Simulation summary

According to MACE-MPA-0 (machine-learned potential), In3GaO6 (space group R3) (+1% biaxial strain in the (0001) plane) has a V/N of 12.5 Å³/atom. In the lab, Zn3As2 (Pn-3m) shows a volume of 19.61 Å³/atom (diffraction). At the DFT-PBEsol level, Zn3As2 (space group Pn-3m) shows a V/N of 19.9 Å³/atom. At the DFT-r2SCAN level, Hf2SiGe (space group No. 47) shows a V/N of 18.3 Å³/atom. In experiments on unstrained BN (F-43m), the volume is 5.91 Å³/atom (diffraction). At the GFN1-xTB (tight binding) level, BN (space group No. 187) (+0.8% biaxial strain in the (0001) plane) shows a V/N of 9.4 Å³/atom. According to rVV10, TiTa3O8 (space group P2/m) has a V/N of 11.9 Å³/atom. At the MACE-MPA-0 (machine-learned potential) level, CaY2CrO6 (space group No. 148) shows a V/N of 13.1 Å³/atom. At the MACE-MPA-0+D3(BJ) (machine-learned potential) level, Hg2SeTe (space group No. 160) (+3% biaxial strain in the (10-10) plane) shows a V/N of 33.4 Å³/atom. At the SevenNet-l3i5+D3(BJ) (machine-learned potential) level, Sn3S5Se (space group No. 156) (+3% uniaxial strain along [0001]) shows a V/N of 23.8 Å³/atom.